Crystal	Symmetry	System	Method	Remark	Result	observed
TiCoCuAl	P4mm	(1 1 0) surface, film thickness 9.9 Å	RPBE	-	density of states within about 0.2 eV of the Fermi energy 0.804 states/eV per atom	-
ordered Ga0.25Al0.75Sb	Amm2	-	r2SCAN+D3(BJ)	doubtful: it includes the strain energy of another functional's geometry	heat of formation -0.23 eV atom⁻¹	-
ordered Sn0.5Si0.5O2	Cmmm	Bi at the Sn position (Bi(Sn)), +2% (001) epitaxial strain ({001} in tetragonal indexing), dopant fraction 1/4	r2SCAN meta-GGA	doubtful: it includes the strain energy of another functional's geometry	ΔE_sub 3.86 eV	-
W2MoS5Se	Cm	sheet, 1 layer	DFT (PBE)	doubtful: it includes the strain energy of another functional's geometry	heat of formation -0.84 eV atom⁻¹	-
ilmenite CdTiO3	R-3	N at the O position (N(O)), with 16.7% nitrogen	B3LYP	doubtful	calculated maximum bandgap in the neighbourhood of the Fermi energy 2.109 eV	CdTiO3 (R-3): band gap 4.03 eV (film, 174.85 nm, UV-Vis transmission)
ordered WGe0.5Si1.5	-	(010) surface slab, film thickness ca. 12 Å, Miller indices {110} in the underlying tetragonal lattice, Pt substitution at the outermost Ge positions	r2SCAN+SOC	-	work function Φ 4.79 eV	-
Nb2CN	R-3m	(10-10) surface, 4.5 Å film	DFT-LDA	-	density of states within about 0.2 eV of the Fermi energy 0.642 states/eV per atom	-
PtS2	P-3m1	2D sheet, thickness of 3 layers	DFT (PBE)	-	electron affinity χ 4.83 eV	-
Li3InGa	R3m	(11-20) surface, 4.6 Å film	DFT (PBE)	doubtful	density of states within about 0.2 eV of the Fermi energy 0.363 states/eV per atom	-
ordered Al0.6Ga0.4As0.2Sb0.8	Cm	-	LAK	-	calculated band gap 0.94 eV	-
YB6	Pm-3m	-	LAK	-	density of states within about 0.4 eV of the Fermi energy 0.116 states/eV per atom	-
ordered W0.75Mo0.25Se1.75Te0.25	P3m1	neutral Te self-interstitial (Te(i)), 36-atom simulation cell, with respect to the elemental phases	DFT (PBE)	doubtful: it includes the strain energy of another functional's geometry	formation energy E_f 2.84 eV	-
TiN	-	-	DFT (PBEsol)	-	volume 9.3 Å3/atom	volume 9.49 Å³/atom (diffraction)
ordered W0.5Mo0.5N	P6_3/mmc	Cl at the N position (Cl(N)), substituted fraction x = 1/16	r2SCAN+SOC	doubtful: it includes the strain energy of another functional's geometry	ΔE_sub 5.00 eV	-
SnGeSiN4	Pm	Bi at the Sn position (Bi(Sn)) (site 1 of 2), substituted fraction x = 1/4	r2SCAN meta-GGA	-	ΔE_sub 3.34 eV	-
Ca2Au2Pb	P4/mbm	(100) surface, 11.9 Å film	DFT-LDA	doubtful	density of states within about 0.2 eV of the Fermi energy 0.499 states/eV per atom	-
ordered Hf0.5Ti0.5N	P4/mmm	-	DFT (PBE)	-	volume 10.8 Å3/atom	-
PtSeTe	P3m1	(11-20) surface, 9.8 Å film	PW91	-	density of states within about 0.2 eV of the Fermi energy 0.280 states/eV per atom	-
TiNb2CN2	I4mm	(1 1 0) surface, film thickness 4.4 Å	rev-vdW-DF2	-	density of states within about 0.2 eV of the Fermi energy 0.587 states/eV per atom	-
Sb2S3	C2/m	neutral S vacancy (2-fold site), 30-atom cell, Sb-rich	SevenNet-0 (machine-learned potential)	doubtful: it includes the strain energy of another functional's geometry	formation energy E_f 0.42 eV	-
CuCdSn2O6	R3	-	r2SCAN+rVV10	-	total magnetic moment per atom 0.10 Bohr magnetons per atom	-
As4P	Cm	neutral As vacancy defect (Vac(As)) (site 3 of 8), phosphorus-rich, 30 atoms/cell	PBE+D3(BJ)	-	formation energy E_f 1.42 eV	-
Cd2TiSnO6	R3	-	DFT-LDA	-	volume 11.9 Å3/atom	-
MgZrN2	R-3m	(11-20) surface, 8.0 Å film	rVV10	-	ionization energy 4.05 eV	-